DFT results

Q: What does DFT-r2SCAN give for KB2P2 in Pmc21?
A: The cell volume per atom is 20 Å³ per atom.

Task: estimate the the Bethe-Salpeter equation (on r2SCAN's bands) result for the mercury cadmium chloride Hg2CdCl4 in C2/m.
Answer: first bright exciton's total oscillator strength 5.32 per nm³, singlet–triplet energy gap ΔE_ST 340.0 meV, oscillator strength f of the lowest-energy bright exciton, maximized over light polarization 16.0 per nm³, S_1 exciton binding energy (BSE) 0.575 eV and energy offset ΔE of the lowest optically bright exciton from the lowest singlet state 289 meV

Q: What does r2SCAN+rVV10 give for Pt2AgH in P-3m1?
A: The heat of formation is 0.1 eV/atom.

Q: What does DFT-r2SCAN give for intermetallic HfReOs in Imma?
A: The crystallographic density D_x is 18.26 g/cm^3, the energy above the convex hull of competing phases is 140 meV atom⁻¹, the cohesion energy is 7.74 eV/atom and the D(E_F) is 0.81 per eV per atom.

Task: estimate the DFT-r2SCAN result for EuBN in Cmcm.
Answer: crystallographic density D_x 7.38 g/cm^3, energy above the convex hull of competing phases 18 meV atom⁻¹, cohesion energy 5.47 eV/atom and D(E_F) 0.56 per eV per atom

Q: What does DFT-r2SCAN give for Pr3InO in Pm-3m?
A: The cell volume per atom is 25 Å³ per atom.
When it is measured, the volume is 24.73 Å³/atom (120 K, diffraction).

Task: estimate the DFT-HSE06 result for zinc selenocyanate in I-4.
Answer: calculated bandgap energy 4.7 eV

Task: estimate the DFT-HSE06 result for In2Sb2Te3Se2 in R-3m.
Answer: calculated bandgap energy 0.4 eV

Task: estimate the DFT-r2SCAN result for the lithium rhenium oxide Li5ReO6 in C2/m.
Answer: crystallographic density D_x 5.14 g/cm^3, energy above the convex hull of competing phases -115 meV atom⁻¹ and cohesion energy 4.85 eV/atom

Task: estimate the r2SCAN+rVV10 result for SrBiO2Cl in P4/mmm.
Answer: heat of formation -2.2 eV/atom

Q: What does r2SCAN, from the Fermi surface give for InTi4N3 in R-3m?
A: The mean intraband plasma frequency is 2.60 eV.

Q: What does DFT-r2SCAN give for lithium metatitanate in Immm?
A: The heat of formation is -2.8 eV/atom.
As measured, Li2TiO3 (C2/c) has a formation enthalpy of -1671 kJ/mol (298.15 K, National Bureau of Standards selected value).

Task: estimate the r2SCAN+rVV10 result for yttrium oxybromide in R-3m.
Answer: magnetization M 0.0 Bohr magnetons per atom

Task: estimate the r2SCAN+rVV10 result for BiF4 in I4/mmm.
Answer: cell volume per atom 15 Å³ per atom

Task: estimate the DFT-r2SCAN result for the calcium lanthanum silicide CaLa3Si4 in Amm2.
Answer: calculated bandgap energy 0.0 eV

Q: What does r2SCAN+rVV10 give for CoSb2O3Br2 in P-1?
A: The crystallographic density D_x is 5.25 g/cm^3, the energy above the convex hull of competing phases is -15 meV atom⁻¹ and the cohesion energy is 3.94 eV/atom.

Q: What does DFT-r2SCAN give for NiP4 in P21/c?
A: The magnetization M is 0.0 Bohr magnetons per atom.

Task: estimate the DFT-r2SCAN result for the ytterbium silver silicide YbAg2Si2 in I4/mmm.
Answer: ρ_ph(300 K) along the best-conducting direction (r2SCAN) 9.18 μΩ·cm, ρ_max/ρ_min over crystal directions in r2SCAN 1.47, phonon contribution to the electrical resistivity at 77 K (Ziman formula) 1.74 μΩ·cm, temperature coefficient of resistivity (TCR) due to electron-phonon scattering at room temperature, calculated with r2SCAN 0.374 % per K, r2SCAN Drude scattering time τ at room temperature 20.8 fs and ħω_p (r²SCAN) 4.50 eV

Task: estimate the a learned potential, harmonic, on a structure that the potential relaxed and DFT didn't result for the strontium copper phosphide SrCu4P3 in P4/mmm.
Answer: MLIP-predicted lowest ω_opt(Γ) (< 0 if imaginary) 64 cm^-1, ML-potential frequency of the top Gamma-point phonon excluding the LO shift 382 cm^-1, phonon ω_min over cell-doubling q (ML potential, < 0 if imaginary) 46 cm^-1, most negative phonon frequency (MLIP, 0 if no imaginary modes) 0 cm^-1, upper limit of the phonon spectrum predicted by an ML potential 399 cm^-1 and average vibrational frequency calculated with a machine-learned force field 181 cm^-1

Task: estimate the DFT-r2SCAN result for tin(II) chloride fluoride in Pnma.
Answer: magnetization M 0.0 Bohr magnetons per atom

Q: What does r2SCAN+rVV10 give for Ge3As2S3 in Pmn21?
A: The electron density-of-states effective mass is 0.50 m0, the minimum directional electron effective mass is 0.16 m0, the heaviest principal electron mass is 1.03 m0, the energy separation to the next conduction band at the CBM is 1.26 eV, the DOS effective mass m_d* for holes is 0.75 m0 and the smallest principal effective mass of holes is 0.13 m0.

Q: What does DFT-HSE06 give for the lithium mercury telluride Li2Hg2Te3 in I-4m2?
A: The calculated minimum direct energy gap is 0.89 eV.

Q: What does DFT-r2SCAN give for Zr4H5 in P-42m?
A: The cell volume per atom is 12 Å³ per atom.

Q: What does DFT-HSE06 give for TiO(SeO3) in P21/c?
A: The cell volume per atom is 13 Å³ per atom.